Calculated properties

Calculations on Mg6LaSc (space group No. 123) with HSE06 yield a DOS near EF (about ±0.2 eV) of 0.421 states/eV per atom.
With rVV10, we obtain for C28H10F8Te4 (space group P21/c) an E_f of -0.21 eV/atom.
With r²SCAN+D3(BJ), we obtain for C20H14S2 (space group P21/c) (at 1 GPa) an average volume per atom of 9.2 Å^3/atom. In experiments on C20H14S2 (P21/c) at ambient pressure, the volume is 10.11 Å³/atom (93 K, diffraction).
With MS-PBEl, we obtain for RbCuFeTe2 (space group I-4m2) (remark: not the ground state) a DOS near EF (about ±0.2 eV) of 0.222 states/eV per atom, a spin polarization P close to the Fermi level of -22.97 % and a highest spin magnetic moment among all atomic sites of 3.240 μ_B.
With PET-OMat-S (machine-learned potential), we obtain for RuCoIr6 (space group No. 123) an E_f of -0.01 eV/atom.
With r2SCAN, we obtain for Pd5P (space group C2/m) an incompressibility of 137 GPa.
With HSEsol, we obtain for SnSi2O6 (space group No. 5) (cell parameters taken from Si2GeO6) a calculated smallest valence-to-conduction band gap at the same k-point of 5.254 eV.
Calculations on GaBPAs (space group Pmm2) with HLE16 yield an electron effective mass m* of 0.30 m_e.
Calculations on Sn2Si5 (space group No. 160) with PET-OMat-S (machine-learned potential) yield an incompressibility of 65 GPa.
With SevenNet-0 (machine-learned potential), we obtain for TiRhCoGa (space group No. 216) (remark: not the ground state) a longitudinal sound speed in the polycrystalline material of 4.839 km s⁻¹, a S-wave velocity of the polycrystalline material of 1.455 km s⁻¹ and a Debye characteristic temperature from elastic data of 206.4 K.
Calculations on ScPt2Al (space group No. 225) with PBEsol yield a DOS near EF (about ±0.2 eV) of 0.440 states/eV per atom and a ⟨vF⟩ of 7.279 10⁵ m/s.
With HSE06, we obtain for YSc2InC (space group No. 123) an incompressibility of 97 GPa.